Calculated properties

crystal	symmetry	case	theory	remark	result	measured
In2AlP2As	I-4m2	-	GFN1-xTB (tight binding)	-	elastic stiffness constant C44 26.47 GPa; Hill-averaged Poisson ratio 0.345; Vickers hardness H_V from an empirical formula 3.431 GPa; longitudinal wave velocity of the polycrystalline aggregate 4.669 km/s; isotropic aggregate V_S 2.273 km/s; Debye characteristic temperature from elastic data 260.9 K	-
HfZr2B6	#166	-	GGA-PBEsol	-	E_f -1.09 eV per atom	-
rocksalt NaF	-	-	B3LYP	-	calculated band gap 8.69 eV	band gap 11.5 eV (approximate value)
hexagonal Na3Sb	#194	-	GGA-PBEsol	-	hole eff. mass (directional harmonic avg.) 0.180 m0; G_VRH 12.72 GPa; Hill-averaged Young's modulus 31.61 GPa; elastic stiffness constant C11 43.29 GPa; elastic stiffness constant C12 15.55 GPa	-
fluorite CaF2	-	under 20 GPa	DFT-LDA	-	m_e* 0.56 m0	-
ZrHfNb2N4	#187	-	DFT-LDA	-	D(E) averaged from about 0.2 eV below to about 0.2 eV above E_F 0.361 states/eV per atom	-
CsCl-type CsI	-	-	GGA-PBE	-	bulk modulus B_0 15 GPa	bulk modulus 12.47 GPa (CsCl structure, Murnaghan fit to 45 kbar, piston displacement compression)
TiTaNbAl5	#123	-	GGA-PBEsol	-	elastic stiffness constant C33 231.6 GPa; elastic stiffness constant C44 98.56 GPa; Hill-averaged Poisson ratio 0.259	-
C15 HfZn2	Fd-3m	-	RPBE	-	E_f -0.24 eV per atom	-
K4H3I	#221	-	DFT-LDA	-	E_f -0.53 eV per atom	-
AgAl3	#221	-	GGA-PBEsol	-	bulk modulus B_0 91 GPa	-
YSc3Ni4Bi4	#215	-	DFT-LDA	doubtful: it includes the strain energy of another functional's geometry	ΔH_mix relative to YNiBi (F-43m) and ScNiBi (F-43m) 12.53 meV atom⁻¹	-
BGaAs2	P-4m2	-	HSE	-	calculated minimum direct energy gap 1.375 eV	-
GeSi7	#160	-	GGA-PBEsol	-	bulk modulus B_0 91 GPa	-
Ti2CAl MAX phase	#194	-	r²SCAN	-	D(E) averaged from about 0.2 eV below to about 0.2 eV above E_F 0.333 states/eV per atom	-
A15 V3Sn	Pm-3n	-	GGA-PBEsol	-	mean atomic volume 14.7 Å3/atom	volume 14.99 Å³/atom (diffraction)
AuCu3-type ScPd3	-	-	GGA-PBE	-	mean atomic volume 16.1 Å3/atom	volume 15.50 Å³/atom (diffraction)
rocksalt NaBr	#225	under 6 GPa	GGA-PBE	-	bulk modulus B_0 45 GPa	NaBr (NaCl structure, Fm-3m) at ambient pressure: bulk modulus 19.9 GPa (298 K, adiabatic)
K3Li5S4	#215	-	vdW-DF2	-	E_f -1.39 eV per atom	-
body-centered cubic Li	-	-	WC	-	D(E) averaged from about 0.2 eV below to about 0.2 eV above E_F 0.473 states/eV per atom; ⟨v_F⟩ 8.473 10⁵ m/s; elastic stiffness constant C11 12.92 GPa; elastic stiffness constant C12 12.72 GPa; elastic stiffness constant C44 13.22 GPa; isotropically averaged Drude plasma energy 6.765 eV	C11 13.5 GPa (cubic, single crystal, 298 K, adiabatic), C12 11.3 GPa (bcc, single crystal, 298 K, adiabatic), C44 8.78 GPa (bcc, single crystal, 298 K), plasma energy 6.4 eV (Drude fit to optical data)
PbAg2S2	P-3m1	-	GGA-PBEsol	-	ρ 7.596 g/cc; average nearest-neighbor distance 2.674 Å; a-axis lattice constant 4.202 Å; lattice constant c 6.963 Å; average distance from the Pb site to its 6 nearest neighbors 2.953 Å	-
Mo2CAl	P-6m2	-	r²SCAN	without LO-TO splitting	ω_max(Γ) 646 cm^-1	-
SiO2	Cc	at 3 GPa	GGA-PBEsol	-	Debye characteristic temperature from elastic data 334.0 K	SiO2 (quartz, P3121) at ambient pressure: Debye temperature 570 K (298 K, from elastic constants, from room-temperature elastic constants)
vacancy-ordered double perovskite Rb2SnCl6	-	under 2 GPa	GW (G0W0@PBE)	-	calculated minimum direct energy gap 4.791 eV	Rb2SnCl6 (Fm-3m) at ambient pressure: optical gap 4.42 eV (powder, diffuse reflectance)
GaAs	-	-1.5% [001] uniaxial strain	GGA-PBE	-	strain energy E_s 1.247 meV atom⁻¹; σ (uniaxial, tension positive) -1.101 GPa; hole eff. mass (directional harmonic avg.) 0.057 m0	unstrained GaAs (F-43m): hole mass 0.5 m_e (298 K)
Mg8SnGe3	Pm-3m	-	GGA-PBEsol	-	bulk modulus B_0 51 GPa	-
ZrO2	P42/nmc	+3% uniaxial strain along [110], other dimensions held	GGA-PBEsol	doubtful	hole eff. mass (directional harmonic avg.) 1.363 m0	-
GaAlN2	#166	-	GGA-PBEsol	-	bulk modulus B_0 248 GPa	-
NaAlSi	#129	under 2 GPa	PET-OMAD-S (machine-learned potential)	-	G_VRH 24.97 GPa; Hill-averaged Young's modulus 63.84 GPa; elastic stiffness constant C11 90.88 GPa; elastic stiffness constant C12 42.12 GPa; elastic stiffness constant C13 24.24 GPa; elastic stiffness constant C33 75.37 GPa	-
VWCN	#156	-	r²SCAN	-	E_f -0.67 eV per atom	-
TaSbS2	#187	-	r2SCAN+SOC	-	D(E) averaged from about 0.2 eV below to about 0.2 eV above E_F 0.251 states/eV per atom	-
wurtzite CuI	P63mc	-	TPSS	-	calculated band gap 1.53 eV	CuI (γ, F-43m): band gap 3.1 eV (direct)